MACE-MPA-0 (machine-learned potential) gives BiNaO$_{2}$ (space group R$\bar{3}$m) an atomic volume of 19.4 Å³/atom. Experimentally, BiNaO2 (C2/c) has a volume of 15.60 Å³/atom (diffraction).
PBE+U predicts that Ba3LuV4O12 (space group R-3m) has an atomic volume of 12.4 Å³/atom.
PET-OMat-S (machine-learned potential) predicts that InScN$_{2}$ (space group Pm) has a B$_{0}$ of 177 GPa.
r2SCAN gives Al$_{2}$InP$_{3}$ (space group Pmm2) (under uniaxial strain of +2% in the [010] direction) a strain energy of 3.291 meV/atom and an applied uniaxial stress (σ > 0 for tension) of 2.364 GPa.
rVV10 gives boron nitride (space group P6$_{3}$/mmc) ((0001) biaxial strain, ε = +2.4%) (remark: doubtful) a hole conductivity effective mass (directional harmonic mean) of 1.205 m₀.
PBE gives PbPd$_{2}$ (space group P6$_{3}$/mmc) a ρ of 12.01 g/cc, a mean nearest-neighbor separation of 2.879 Å, a length of lattice vector a of 5.493 Å, a lattice parameter c of 17.79 Å and a mean bond length between the Pb site and its 16 nearest neighbours of 3.246 Å.
PBEsol gives SnHfPb$_{2}$O$_{6}$ (space group P4/mmm) a formation enthalpy of -2.02 eV atom⁻¹.
MACE-MPA-0 (machine-learned potential) predicts that HfZrCrN$_{3}$ (space group I4mm) (remark: without LO-TO splitting) has an ω$_{max}$(Γ) of 582 cm^-1.
PBE gives chalcopyrite zinc germanium diarsenide (space group I$\bar{4}$2d) (under uniaxial strain of +1% in the [001] direction) a calculated E$_{g}$ of 0.00 eV. In the lab, unstrained ZnGeAs2 (I-42d) shows a band gap of 1.15 eV.
r2SCAN gives gadolinium ferrite (space group Pm$\bar{3}$m) (pressure: 20 GPa) a density of states within about 0.2 eV of the Fermi energy of 0.418 states/eV per atom, a spin polarisation of the electronic states near the Fermi level of -67.01 % and a maximum local spin moment of 6.720 Bohr magnetons.
PET-MAD-S 1.6 (machine-learned potential) predicts that SnSiP$_{2}$ (space group R3m) (remark: doubtful: it includes the strain energy of another functional's geometry) has a formation enthalpy of -0.04 eV atom⁻¹.
PBE predicts that Pt$_{2}$GeSi (space group Pmn2$_{1}$) ((001) biaxial strain, ε = -1.5%) has a density of states within about 0.2 eV of the Fermi energy of 0.243 states/eV per atom, a strain energy of 5.414 meV/atom and a mean biaxial stress (tension positive) of -3.603 GPa.
LAK predicts that rhombohedral BFO (pressure: 2.5 GPa) has a net magnetic moment μ of 0.00 Bohr magnetons per atom. In experiments on BiFeO3 (perovskite), the saturation moment per atom is 0.01 μB (in a saturating field, 5 K, weak ferromagnetism of canted antiferromagnet, epitaxial film, SQUID magnetometry).
PBEsol predicts that ZnMgO$_{2}$ (space group Pmn2$_{1}$) ((001) biaxial strain, ε = +0.5%) (remark: without LO-TO splitting) has an ω$_{max}$(Γ) of 581 cm^-1.
PBEsol gives AlScYN$_{3}$ (space group P3m1) ((0001) biaxial strain, ε = +1.5%) a lattice strain Δd/d$_{0}$ of the (0001) planes of -0.688 %.
PBEsol predicts that ScYN$_{2}$ (space group P4/mmm) has a G$_{Hill}$ of 141.3 GPa, a VRH Young's modulus of 338.4 GPa, a C$_{11}$ of 372.8 GPa, a C$_{12}$ of 93.77 GPa, a C$_{13}$ of 90.86 GPa and a C$_{33}$ of 381.2 GPa.
PBE predicts that Cu$_{2}$MgSe$_{2}$ (space group P$\bar{4}$m2) (under uniaxial strain of -0.5% in the [100] direction) has a calculated E$_{g}$ of 0.00 eV.
PBE+U gives Ni$_{2}$MnO$_{3}$ (space group Immm) a formation enthalpy of -1.48 eV atom⁻¹.
PBEsol gives yttrium monophosphide (space group F$\bar{4}$3m) a B$_{0}$ of 59 GPa.
PBEsol gives AuCoB$_{2}$ (space group Amm2) a formation enthalpy of 0.27 eV atom⁻¹.
rVV10 gives germanium(II) sulfide (space group Pnma) (same cell size and shape as GeSe) a hole conductivity effective mass (directional harmonic mean) of 3.368 m₀, a G$_{Hill}$ of 9.83 GPa, a VRH Young's modulus of 23.09 GPa and a VRH Poisson's ratio of 0.174. Experimentally, unstrained GeS (orthorhombic layered, Pnma) has a hole mass of 2.44 m_e (along c, 77 K, ARPES).
r2SCAN+rVV10 predicts that hcp copper ((0001) biaxial strain, ε = +0.8%) has a density of states within about 0.2 eV of the Fermi energy of 0.304 states/eV per atom, an average v$_{F}$ of 10.48 10⁵ m/s, a strain energy of 1.079 meV/atom and a mean biaxial stress (tension positive) of 2.580 GPa.
r2SCAN gives PbSi$_{5}$C$_{2}$Ge$_{4}$ (space group Cm) a mean bond length between the Pb site and its 3 nearest neighbours of 2.345 Å.
PBEsol predicts that Zn2SSe (space group Pmn21) (+1.6% biaxial strain in the (010) plane, other dimensions held) has a calculated E$_{g}$ of 1.42 eV.